Simulation summary

As measured, unstrained KNi2Se2 (I4/mmm) has a volume of 20.49 Å³/atom (diffraction). Within PET-OMat-S (machine-learned potential), KNi<sub>2</sub>Se<sub>2</sub> (I4/mmm, #139) (under biaxial strain of +2.4% in the (001) plane) is found to have an atomic volume of 20.6 Å³/atom.
Co4AgCu3 (I4/mmm) (+0.8% uniaxial strain along [001]) was studied in PBE, where its atomic volume equals 12.2 Å³/atom.
Within PBEsol, NbTi<sub>3</sub>C<sub>4</sub> (Pmmm, #47) is found to have an atomic volume of 10.2 Å³/atom.
Mg<sub>3</sub>Zn<sub>2</sub>Cd<sub>3</sub>Te<sub>8</sub> (Pm, #6) was studied in LDA, where its atomic volume equals 30.9 Å³/atom.
Within LDA, Ag<sub>3</sub>CuCl<sub>2</sub>Br<sub>2</sub> (R-3m, #166) (at 3 GPa) is found to have an atomic volume of 18.5 Å³/atom.
InAlN<sub>2</sub> (P3m1, #156) was studied in PBE+D3(BJ), where its atomic volume equals 13.1 Å³/atom.
Experimentally, ZnSe (P63mc) has a volume of 22.39 Å³/atom (diffraction). wurtzite zinc selenide was studied in PBEsol, where its atomic volume equals 22.4 Å³/atom.
Within PBE, LaLuAl2O6 (I-42m) (+1% biaxial strain in the (001) plane) is found to have an atomic volume of 10.8 Å³/atom.
NiRu (P4/mmm, #123) was studied in PBE, where its atomic volume equals 12.4 Å³/atom.
TiCrC2 (R-3m) (+0.5% biaxial strain in the (0001) plane) was studied in PET-OMat-S (machine-learned potential), where its atomic volume equals 9.4 Å³/atom.
Within r2SCAN, Mo<sub>4</sub>AlC<sub>3</sub> (P6<sub>3</sub>/mmc, #194) (+3% [11-20] uniaxial strain) is found to have an atomic volume of 12.3 Å³/atom.
Measurements on unstrained CoFe (Pm-3m) find a volume of 11.66 Å³/atom (diffraction). Within EAM (force field), CoFe (Amm2) (+1.2% biaxial strain in the (100) plane) is found to have an atomic volume of 11.5 Å³/atom.
Experimentally, ZnO (P63mc) has a volume of 11.90 Å³/atom (298 K, diffraction). Within vdW-DF-cx, ZnO (zinc oxide) (P6<sub>3</sub>/mmc, #194) is found to have an atomic volume of 13.9 Å³/atom.
Within PBEsol, V4CN3 (Pm-3m) is found to have an atomic volume of 8.5 Å³/atom.
ScCdInC<sub>2</sub> (P-4m2, #115) was studied in PET-OMAD-S (machine-learned potential), where its atomic volume equals 16.9 Å³/atom.
In<sub>2</sub>TeS (Ima2, #46) (at 3 GPa) was studied in PET-OMat-S (machine-learned potential), where its atomic volume equals 27.3 Å³/atom.